DFT results

Task: estimate the DFT-r2SCAN result for Zr4C3O (Cmmm).
Answer: E<sub>f</sub> -1.53 eV/atom

Task: estimate the DFT-r2SCAN result for the (110) surface of K-Ag-In compound KAg<sub>2</sub>In<sub>3</sub> (Cmcm, no. 63).
Answer: surface energy γ 0.50 J m-2

Task: estimate the the study of a defect (r2SCAN+rVV10, along one configuration coordinate) result for indium at the germanium position in Ge4 Se9 (Pca2<sub>1</sub>, no. 29).
Answer: FWHM of the defect emission band at room temperature 0.39 eV and Huang–Rhys parameter S of the defect center 31.7

Q: What does r2SCANh give for B2AsP (I-42d)?
A: The calculated band gap E<sub>g</sub> is 1.86 eV.

Task: estimate the r2SCAN+rVV10 result for the lanthanum zirconium oxide La<sub>2</sub>ZrO<sub>5</sub> (Pnma, no. 62).
Answer: Debye-averaged speed of sound 3.41 km/s, fastest elastic wave speed in any crystal direction 6.23 km/s, speed of the slowest acoustic mode in its slowest direction 2.73 km/s, characteristic acoustic impedance of the polycrystalline material 33.2 MRayl and Cahill minimum thermal conductivity κ<sub>min</sub> at room temperature 0.91 W m⁻¹ K⁻¹

Q: What does r2SCAN+rVV10, for its lowest face give for the zirconium nickel oxide Zr<sub>3</sub>NiO (Cmcm, no. 63)?
A: The surface energy γ is 1.81 J m-2 and the work function Φ is 3.61 eV.

Task: estimate the DFT-r2SCAN result for the Li-Mg-Pb compound Li<sub>5</sub>MgPb<sub>3</sub> (P6<sub>3</sub>/mcm, no. 193).
Answer: magnetic moment per atom 0.00 Bohr magnetons per atom

Task: estimate the r2SCAN+U result for the iron titanium oxide Fe<sub>7</sub>Ti<sub>3</sub>O<sub>15</sub> (Cc, no. 9).
Answer: E<sub>f</sub> -2.21 eV/atom

Q: What does DFT-r2SCAN give for the palladium gold antimonide Pd<sub>12</sub>Au<sub>3</sub>Sb (P4/mmm, no. 123) (remark: the magnetic order is undecided)?
A: The maximum local moment m<sub>max</sub> is 0.20 Bohr magnetons, the saturation magnetisation μ_0M_s is 0.05 T, the abs((N_↑ − N_↓)/(N_↑ + N_↓)) at E<sub>F</sub> is 14 % and the energy by which FM order is favored over the best competing order is 0.0 meV per magnetic atom.

Q: What does r2SCAN+U give for Cd2 Cu1 O8 P2 (P-1, no. 2)?
A: The elastic shear modulus is 30 GPa and the elastic modulus (E) is 80 GPa.

Task: estimate the r2SCAN+rVV10 result for Ac3InSe6 (Cmc21).
Answer: elastic shear modulus 18 GPa and elastic modulus (E) 49 GPa

Task: estimate the DFT-r2SCAN result for NiIr4 (I4/m).
Answer: cell volume per atom 13.6 Å^3/atom

Task: estimate the r2SCAN+rVV10 result for Cd2 Ge1 Se4 (I-4, no. 82).
Answer: magnetic moment per atom 0.00 Bohr magnetons per atom

Q: What does DFT-r2SCAN give for the Mn-Os compound Mn<sub>5</sub>Os<sub>3</sub> (Cmmm, no. 65)?
A: The ρ is 13.04 g/cc, the energy of cohesion is 5.14 eV/atom and the DOS(E<sub>F</sub>) is 0.56 per eV per atom.

Task: estimate the r2SCAN+rVV10 result for As3 O7 Ru1 (Cmcm, no. 63).
Answer: magnetic moment per atom 0.00 Bohr magnetons per atom

Q: What does HSEsol give for cubic boron arsenide?
A: The cell volume per atom is 13.4 Å^3/atom.
In experiments on it, the volume is 13.63 Å³/atom (diffraction).

Q: What does r2SCAN+rVV10, for its lowest face give for the barium bismuth oxide Ba<sub>3</sub>Bi<sub>2</sub>O (Cmcm, no. 63)?
A: The surface energy γ is 0.50 J m-2 and the work function Φ is 3.42 eV.

Q: What does DFT-r2SCAN give for the holmium mercury oxide Ho<sub>2</sub>HgO<sub>4</sub> (C2/m, no. 12)?
A: The cell volume per atom is 15.5 Å^3/atom.

Task: estimate the r2SCAN+rVV10 result for the cesium lead iodide CsPb<sub>2</sub>I<sub>5</sub> (I4/mcm, no. 140).
Answer: ρ 6.09 g/cc, energy above the lowest-energy combination of other phases 7 meV atom⁻¹ and energy of cohesion 2.80 eV/atom

Task: estimate the DFT-r2SCAN result for Mo13Cr3 (Amm2).
Answer: maximum local moment m<sub>max</sub> 2.12 Bohr magnetons, saturation magnetisation μ_0M_s 0.01 T, abs((N_↑ − N_↓)/(N_↑ + N_↓)) at E<sub>F</sub> 5 % and energy by which FM order is favored over the best competing order -106 meV per magnetic atom

Task: estimate the DFT-r2SCAN result for the (10-1) surface of CaBiO2Cl (P21/m).
Answer: surface energy γ 0.41 J m-2

Q: What does DFT-r2SCAN give for the (201) surface of Ho2Pd2In (P4/mbm)?
A: The r2SCAN-calculated hydrogen adsorption energy ΔE_H is -0.61 eV, the E<sub>ads</sub> of OOH (r2SCAN) is 1.674 eV and the r2SCAN adsorption energy of H relative to that of OOH is -2.29 eV.

Q: What does r2SCAN+rVV10 give for Ag3 Se4 Si1 (I-42m, no. 121)?
A: The magnetic moment per atom is 0.00 Bohr magnetons per atom.

Task: estimate the DFT-r2SCAN result for the yttrium tantalum carbide YTaC<sub>2</sub> (Pnma, no. 62).
Answer: cell volume per atom 13.9 Å^3/atom